| Compound | Space group | Case | expt. | Theory | Remark | Result |
|---|---|---|---|---|---|---|
| ordered HgTe0.25S0.75 | P-43m | - | - | PET-OMat-S+D3(BJ) (machine-learned potential) | - | shear modulus (Hill average) 13.43 GPa; Young's modulus (Hill average) 36.95 GPa; highest zone-centre vibration of the computed cell 243.6 cm⁻¹; energy of mixing from HgTe and HgS in the F-43m structure 18.92 meV/atom; Poisson's ratio (Hill average) 0.376; longitudinal speed of sound in a polycrystal 2.987 km/s |
| CdAl2SnO6 | P-3m1 | neutral Li_i center, supercell size: 30 atoms, reference: pure elements | - | DFT (PBEsol) | doubtful: it includes the strain energy of another functional's geometry | formation energy -2.48 eV |
| HfZrTi4N6 | C2/m | - | - | DFT (PBEsol) | - | formation energy -1.92 eV/atom |
| MoGeC2 | P3m1 | - | - | DFT (r2SCAN) | doubtful: it includes the strain energy of another functional's geometry | formation energy 0.46 eV/atom |
| Hf2Zr2CN3 | R3m | (11-20) surface, 6.4 Å film | - | DFT (r2SCAN) | doubtful | density of states within about 0.2 eV of the Fermi level 0.445 states/eV per atom |
| TiNb2TaC4 | P2/m | neutral Ta_Nb center (site 2 of 2), supercell size: 32 atoms, reference: pure elements | - | MACE-MPA-0 (machine-learned potential) | - | formation energy -0.25 eV |
| K2PdC2(11-20) surface | P-3m1 | 7.8 Å thin film | K2PdC2 (P-3m1): optical gap = 2.55 eV (at the absorption edge's inflection point, at an unstated temperature, by diffuse reflectance, on a powder) | HSE06@PBE | - | computed band gap 1.88 eV |
| KHgAs | P63/mmc | Al substituting for Hg, 1 in 8 | - | r2SCAN+D3(BJ) | - | substitution energy 0.20 eV |